Computed values

RPBE gives iron monosilicide (P213) (on the lattice of RuSi) a density of states within about 0.2 eV of the Fermi level of 0.870 states/eV per atom, a spin polarisation near the Fermi level of -75.84 % and a largest spin moment on one atom of 1.204 μB.
PET-OMat-S+D3(BJ) (machine-learned potential) predicts that MgCdSn2P4 (I-4) has a volume of 25 Å³/atom.
PBE predicts that Mg5ZnO6 (P2/m) (+1.5% shear strain between [001] and [100]) has a lowest optical phonon at the zone centre (negative if imaginary) of 141.6 cm⁻¹, a mean electronic relative permittivity of 3.454 and a long-wavelength refractive index (mean over directions) of 1.859.
As measured, Au (Fm-3m) has a volume of 16.88 Å³/atom (293 K, diffraction). PBE predicts that fcc gold has a volume of 18 Å³/atom.
Experimentally, unstrained BiAlO3 (R3c) has a = 5.375, c = 13.391 Å (powder). Experimentally, unstrained BiAlO3 (perovskite, R3c) has a density of 8.201 g/cm³ (from unit-cell volume). PBEsol gives rhombohedral perovskite BiAlO3 (-2.4% uniaxial strain along [0001]) a lattice constant a of 5.392 Å, a lattice constant c of 12.98 Å, a density of 8.659 g/cm³, a mean distance to the nearest neighbour of 1.980 Å, a shortest distance from O to its first shell of neighbours of 1.887 Å and a longest distance from O to its first shell of neighbours of 1.953 Å.
HSE06 predicts that WSeTe (P63mc) has a calculated smallest direct gap of 1.920 eV.
PBEsol gives TiV2NbO8 (C2/m) a density of states within about 0.4 eV of the Fermi level of 0.494 states/eV per atom, a spin polarisation near the Fermi level of 89.62 % and a largest spin moment on one atom of 1.324 μB.
vdW-DF-cx gives B3 hafnium(III) nitride (remark: doubtful) a mean Fermi velocity of 7.454 10⁵ m/s.
r²SCAN predicts that WNb (Cmmm) has a bulk modulus of 251 GPa.
MACE-MPA-0 (machine-learned potential) gives AgCd2InSe4 (Cm) an energy of formation of -0.5 eV/atom.
PBE predicts that YRu3SnSi (P-6m2) (+1.2% biaxial strain in the (0001) plane) has a lattice constant a of 5.738 Å, a lattice constant c of 3.863 Å, a density of 8.125 g/cm³, a mean distance to the nearest neighbour of 2.639 Å, a shortest distance from Ru to its first shell of neighbours of 2.477 Å and a longest distance from Ru to its first shell of neighbours of 3.051 Å.
PBE gives Al3PAs2 (P3m1) a lattice constant a of 4.002 Å, a lattice constant c of 19.60 Å, a density of 3.197 g/cm³, a mean distance to the nearest neighbour of 2.433 Å, a shortest distance from Al to its first shell of neighbours of 2.389 Å and a longest distance from Al to its first shell of neighbours of 2.481 Å.